LuTaO4 in P-4m2 by GW (G₀W₀@PBE) (remark: doubtful) -> calculated minimum direct band gap 2.530 eV
Bi4S3Te3 in R3m, no. 160, (0001) plane strained biaxially by +0.5% by PBE0 -> calculated minimum direct band gap 1.131 eV [measured: unstrained Bi2Te1.5S1.5 (alloy, R-3m): band gap = 0.2 eV (ARPES at 10-80 K)]
YInAlN3 in Imm2, no. 44 by PBEsol -> calculated minimum direct band gap 1.367 eV
ZrGeSi2O8 in P3m1 by PBE0@PBE -> calculated minimum direct band gap 6.699 eV
PbMgSSe in P3m1, no. 156 by PBEsol -> calculated minimum direct band gap 1.688 eV
Ge2STe in Cm, -0.75% biaxial strain in the (100) plane by PBE0@PBE -> calculated minimum direct band gap 1.199 eV
SrMg2Bi2 in P-3m1, no. 164, uniaxial strain ε = +1.2% along [11-20] by PBE0@PBE -> calculated minimum direct band gap 1.675 eV
PdTe2, sheet, in-plane strain: +2%, biaxial by HSE06@PBE -> calculated minimum direct band gap 1.863 eV
Ga3AlN4 in Cm, no. 8 by HSE06@PBE -> calculated minimum direct band gap 3.742 eV [measured: Ga3AlN4 (alloy, P63mc): band gap = 3.95 eV (film, 106 nm, 300 K, spectroscopic ellipsometry)]
layered hexagonal AlN, initialized in the P63/mmc phase by GW (G₀W₀@PBE) -> calculated minimum direct band gap 4.929 eV [measured: AlN (F-43m): smallest direct gap = 5.93 eV (film, spectroscopic ellipsometry)]
SiGe in C2/c by GW (G₀W₀@PBEsol) -> calculated minimum direct band gap 1.070 eV
W4SSe7 in P3m1, no. 156 by GFN1-xTB (tight binding) -> calculated minimum direct band gap 1.383 eV
2H-CuAlO2 by AM05 -> calculated minimum direct band gap 2.576 eV
2H-SiC in P6_3mc, no. 186, initial structure: wurtzite by PBE0@PBE -> calculated minimum direct band gap 5.731 eV [measured: SiC (cubic, F-43m): smallest direct gap = 6.0 eV (300 K)]
beta-Li3VO4, uniaxial strain ε = -1.6% along [010] by PBE -> calculated minimum direct band gap 4.021 eV [measured: unstrained Li3VO4 (Pmn21): optical gap = 3.87 eV (single crystal, UV-visible transmission edge)]
WMoTe4 in P-3m1, no. 164, uniaxial strain ε = -2% along [0001] by rev-vdW-DF2 -> calculated minimum direct band gap 0.889 eV
rock-salt KF, uniaxial strain ε = -2% along [001] by revPBE+D3(BJ) -> calculated minimum direct band gap 6.443 eV [measured: unstrained KF (Fm-3m): band gap = 11.0 eV]
Se in P3_121, no. 152 by revPBE+D3(BJ) -> calculated minimum direct band gap 0.284 eV [measured: smallest direct gap = 1.95 eV (at an unstated temperature)]
W3MoS3Se5 in P3m1, no. 156, -3% [11-20] uniaxial strain, lateral dimensions fixed by HSE06@PBE -> calculated minimum direct band gap 2.118 eV
Mg2ScTaO6 in P4/mmm, no. 123 by HSE03 -> calculated minimum direct band gap 2.931 eV
Ge3SnO8 in C2/m by r2SCAN -> calculated minimum direct band gap 1.937 eV
NaLiNb2O6 in R3, no. 146, uniaxial strain ε = -2.4% along [0001] by HSE06@PBE -> calculated minimum direct band gap 5.229 eV
Cu2InGaO4 in P-3m1, no. 164, (0001) plane strained biaxially by -2.4% by HSE06 -> calculated minimum direct band gap 2.841 eV
Ba2HgGa2O6 in R-3m, no. 166 by AM05 -> calculated minimum direct band gap 0.697 eV
Al2PAs in R3m, -2.4% biaxial strain in the (0001) plane by r2SCAN -> calculated minimum direct band gap 2.514 eV
Ga2TeSe in R3m, no. 160, at 8 GPa by HSEsol -> calculated minimum direct band gap 1.158 eV [measured: GaTe0.5Se0.5 (alloy, monoclinic, C2/m): band gap = 1.8 eV (nanostructure, photoluminescence)]
Ta2O5 in Pbam, no. 55 by PBEsol -> calculated minimum direct band gap 2.928 eV [measured: Ta2O5 (Amm2): band gap = 4.0 eV (powder, diffuse reflectance)]
CaCdZn2O4 in Amm2, no. 38 by PBEsol -> calculated minimum direct band gap 0.813 eV
TeGeO4 in Cmmm, no. 65, using the TeSiO4 cell parameters by PBEsol (remark: doubtful: the gap is so narrow that the bands may be crossed or inverted) -> calculated minimum direct band gap 1.303 eV
InS in R3m, no. 160 by PBE -> calculated minimum direct band gap 0.737 eV [measured: InS (orthorhombic, Pnnm): smallest direct gap = 2.58 eV (single crystal, 10 K, optical absorption)]
MoSeTe in R3m, no. 160, +6.75% [1-100]/[11-20] shear strain by B3LYP -> calculated minimum direct band gap 2.278 eV
SnSiO4 in Cmmm, no. 65 by PBE0 -> calculated minimum direct band gap 4.360 eV